Simulation summary

Crystal	Space group	Case	Theory	Volume [Å³ per atom]	measured
CsTlF2	P4/mmm	-	PBE	26.2	-
tetragonal K2OsF5Br	I4mm	-	PBE	21.0	-
B1 ErSb	-	(111) biaxial strain, ε = +2%	SevenNet-l3i5 (machine-learned potential)	29.6	unstrained ErSb (Fm-3m): volume 28.46 Å³/atom (diffraction)
SnC	Imm2	-	LDA	17.3	-
trigonal MoSeTe	P-3m1	-	PBE+D3(BJ)	21.9	-
Ge2SiC	R3m	at 6 GPa	CHGNet 0.3.0 (machine-learned potential)	14.7	-
orthorhombic PtNiS2	Pmmm	-	PBE	17.6	-
trigonal LiMg2	P-3m1	-	PET-OMat-S (machine-learned potential)	21.7	-